Simulation summary

Br$_{13}$Tl$_{5}$ in #196 by r²SCAN+rVV10 -> volume 39.1 Å³/atom
monoclinic Br$_{6}$K$_{2}$Sn by r²SCAN+rVV10 -> volume 32.1 Å³/atom
iridarsenite (As$_{2}$Ir) by r²SCAN -> volume 17.6 Å³/atom; vs expt.: volume = 17.34 Å³/atom (diffraction)
GePbS$_{3}$ in #14 by r²SCAN+rVV10 -> volume 24.9 Å³/atom
RbMnF4 in C2/m by r²SCAN+U -> volume 15.8 Å³/atom; vs expt.: RbMnF4 (P21/c): volume = 15.33 Å³/atom (293 K, diffraction)
Rb2OsO4 in Cmc21 by r²SCAN -> volume 18.1 Å³/atom
skutterudite CoP$_{3}$ by r²SCAN+rVV10 -> volume 14.1 Å³/atom; vs expt.: volume = 14.33 Å³/atom (diffraction)
NbTiZn in #194 by r²SCAN -> volume 16.3 Å³/atom
WMn2 in Fd-3m by PBE -> volume 12.4 Å³/atom
zinc-blende MgO by r²SCAN -> volume 11.9 Å³/atom; vs expt.: MgO (Fm-3m): volume = 9.34 Å³/atom (296 K, diffraction)
Al$_{2}$LiNi in #225 by PBE -> volume 12.8 Å³/atom
Co8H in P-3m1 by r²SCAN -> volume 9.8 Å³/atom